Computed values

1. ordered Ba0.5Ca1.5Ge [No. 26], (1 1 0) face, thickness t = 8.6 Å: optPBE-vdW ionisation energy 2.65 eV
2. SrAg8Ga4 [P-1], Cu substituting for Ag (10-fold site), 1 in 16: DFT (r2SCAN) ΔE_sub 0.12 eV
3. Mn1 V10 [No. 12]: DFT (PBEsol) wavenumber of the lowest-lying optical phonon at the Brillouin zone centre (negative if imaginary) 125.1 cm-1
4. As2 Cu1 La1 Mg1 [No. 156]: PBE0 calculated band gap 1.63 eV
5. Ni2Ga2Al [P-3m1]: MACE-MPA-0 (machine-learned potential) atomic volume 14.0 Å³/atom
6. O1 Sr2 Te1 [No. 63]: hybrid DFT (HSE06) calculated band gap 2.29 eV
7. CaLaCuGa [F-43m], (110) surface, 5.1 Å film: r²SCAN+SOC work function φ 3.02 eV
8. S3 Zr1 [No. 11]: DFT-LDA hole conductivity effective mass (directional harmonic mean) 0.659 m_0 [lab value: hole mass = 0.87 m_e (along b, nano-ARPES)]
9. Hf5TiN6 [P-6m2]: mBEEF near-Fermi-level density of states (DOS, window half-width ≈ 0.4 eV) 0.245 states/eV per atom
10. Mo2 Ta2 W3, (10-11)-oriented film, approximately 11 Å thick, indexed in the ordered unit cell, with Al on the outermost Ta sites: hybrid DFT (HSE06) near-Fermi-level density of states (DOS, window half-width ≈ 0.2 eV) 0.428 states/eV per atom
11. CoNi2, (0001) film, about 12 Å thick ({111} on the underlying cubic axes): DFT-LDA work function φ 5.29 eV
12. Cl4 Hg1 In2 Pb1 [No. 12]: sX-LDA calculated band gap 1.57 eV
13. LaAu4AgGa2 [R-3m]: PET-OMAD-S (machine-learned potential) Voigt–Reuss–Hill shear modulus 15.90 GPa, polycrystalline Young's modulus (Hill) 45.19 GPa, C11 142.4 GPa, C12 95.08 GPa, C13 76.29 GPa, C33 103.5 GPa
14. Cu2 Pd5 Sb1 [No. 139], (1 0 0) face, thickness t = 4.0 Å: DFT (PBEsol) (remark: doubtful) near-Fermi-level density of states (DOS, window half-width ≈ 0.2 eV) 0.639 states/eV per atom
15. Al5 Mn3 [No. 123]: SCAN+rVV10 near-Fermi-level density of states (DOS, window half-width ≈ 0.4 eV) 0.456 states/eV per atom, spin polarization ratio near the Fermi energy -38.83 %, largest local magnetic moment (spin contribution) 2.770 Bohr magnetons
16. ZrWO4 [I41/amd], Ta substituting for Zr, 1 in 4: DFT (r2SCAN) near-Fermi-level density of states (DOS, window half-width ≈ 0.4 eV) 0.788 states/eV per atom